compound  space group  system  measured  theory  remark  result
(110)-oriented Mn4WNb5 surface  P4/mmm, #123  8.7 Å thick film  -  r2SCAN+rVV10  doubtful: it includes the strain energy of another functional's geometry  surface energy 2.61 J/m2
Ca2CdSbBi  Cmc21, #36  -  -  PBEsol  -  lowest optical phonon at the zone centre (negative if imaginary) 38.48 cm⁻¹
NbRu6Al5  Immm  -  -  PBEsol  -  lowest optical phonon at the zone centre (negative if imaginary) 124.9 cm⁻¹
(11-20)-oriented CaHSBr surface  P63mc, #186  10.8 Å thick film  -  r2SCAN  -  surface energy 0.36 J/m2
ordered La2Te0.75S2.25  C2, #5  -  -  r2SCAN  -  mean electron effective mass 0.76 m_e
(110)-oriented GaCoGe surface  F-43m, #216  11.8 Å thick film  -  r2SCAN  -  work function 4.69 eV
ordered CdSi0.5Ge0.5P0.5As1.5  P1, #1  -  -  vdW-DF-C09  -  energy of mixing from Cd2Si2PAs3 and Cd2Ge2PAs3 in the C2 structure 0.659 meV/atom
rock-salt scandium monosulfide  Fm-3m, #225  tantalum substituting for scandium (Ta_{Sc}), sublattice concentration 1/16  -  HSE06  -  density of states within about 0.4 eV of the Fermi level 0.440 states/eV per atom
(111)-oriented NbRb2Cl6 surface  Fm-3m, #225  23.0 Å thick film  -  rMS-RPBEl  -  work function 3.69 eV
Sc2S2Te  Immm, #71  -  -  HSE06  -  calculated band gap 1.62 eV
(010)-oriented orthorhombic europium(III) fluoride surface  -  10.5 Å thick film  -  PBEsol  -  work function 7.70 eV
Pd2Sn  Pnma  -  -  r2SCAN-L  -  density of states within about 0.4 eV of the Fermi level 0.348 states/eV per atom
AlRbPH  P63mc, #186  -  -  PBEsol  -  lowest optical phonon at the zone centre (negative if imaginary) 62.76 cm⁻¹
niobium monoxide  Pm-3m, #221  cerium substituting for niobium (Ce_{Nb}), sublattice concentration 1/12  -  PBEsol+U  -  density of states within about 0.4 eV of the Fermi level 0.440 states/eV per atom
tetragonal strontium titanate  I4/mcm, #140  barium substituting for titanium (Ba_{Ti}), sublattice concentration 1/8  SrTiO3 (perovskite, I4/mcm): band gap = 3.25 eV (single crystal, 8 K, time-gated photoluminescence)  optB88-vdW  -  calculated widest gap near the Fermi level 1.466 eV; calculated gap between filled and empty levels 0.036 eV
(11-20)-oriented CoLiNa2H6 surface  P-3m1, #164  7.5 Å thick film  -  HSE06  -  distance between the film's outermost nuclei 7.136 Å; shortest distance between two atoms 1.539 Å
Co4TaSc3  P4/mmm, #123  platinum substituting for cobalt (Pt_{Co}) (8-fold site), sublattice concentration 1/16  -  PBEsol  doubtful  density of states within about 0.4 eV of the Fermi level 0.758 states/eV per atom; net spin moment of the cell 6.186 μB; largest spin moment on one atom 0.678 μB
NbPd9Ag2  P4/mmm  Cd substituting for Ag, 1 in 4  -  r2SCAN  -  density of states within about 0.4 eV of the Fermi level 0.755 states/eV per atom
wolframite-type NiMoO4  P2/c  Ir substituting for Ni, 1 in 4  -  PBEsol  not the ground state  substitution energy 0.87 eV
Mo14WTa  P4/mmm, #123  niobium substituting for molybdenum (Nb_{Mo}) (site 3 of 5), sublattice concentration 1/28  -  PBEsol  -  substitution energy -0.40 eV
C11b PdTi2  -  iron substituting for palladium (Fe_{Pd}), sublattice concentration 1/9  -  r2SCAN  -  density of states within about 0.4 eV of the Fermi level 0.712 states/eV per atom
delafossite CuInO2  R-3m  Fe substituting for In, 1 in 7  -  r2SCAN  -  net spin moment of the cell 4.999 μB; largest spin moment on one atom 4.101 μB
ordered Hf0.75Zr0.25S1.75Te0.25  P3m1, #156  bismuth substituting for zirconium (Bi_{Zr}), sublattice concentration 1/4  -  r2SCAN-L  doubtful: it includes the strain energy of another functional's geometry  substitution energy 4.25 eV
ordered Zn0.75Cd0.25Se  Amm2, #38  -  -  HSE06  -  onset of strong absorption (10 per μm) 3.784 eV; reflectance at 589 nm 18.67 %; refractive index at 589 nm 2.522; extinction coefficient at 589 nm 0.008; refractive index at 193 nm 2.364; extinction coefficient at 193 nm 1.613
(10-10)-oriented cesium dibromoiodide surface  R-3m, #166  11.1 Å thick film  -  LDA  doubtful: it includes the strain energy of another functional's geometry  surface energy 0.16 J/m2
AgCuBeCl4  I-4, #82  -  -  GFN1-xTB (tight binding)  -  bulk modulus 30 GPa
Bi5Y6Te  C2/m, #12  -  -  r2SCAN  -  shortest distance between two atoms 3.120 Å
WTiB2  Pmc21, #26  -  -  PBEsol  -  formation energy -0.84 eV/atom
Ga2Rh2Sr  Cmme, #67  silicon substituting for gallium (Si_{Ga}) (4-fold site), sublattice concentration 1/12  -  r2SCAN+D3(BJ)-ATM  -  density of states within about 0.4 eV of the Fermi level 0.391 states/eV per atom
CsCl-type CoSi  Pm-3m  Zn substituting for Si, 1 in 16  -  OFR2  doubtful: it includes the strain energy of another functional's geometry  substitution energy -0.49 eV
(11-20)-oriented BiAgBa surface  P63/mmc, #194  4.9 Å thick film  -  HSEsol  -  calculated band gap 1.26 eV
Sn3RuFe2  Imma, #74  -  -  HSE06  -  density of states within about 0.4 eV of the Fermi level 0.375 states/eV per atom; spin polarisation near the Fermi level -3.35 %; largest spin moment on one atom 2.971 μB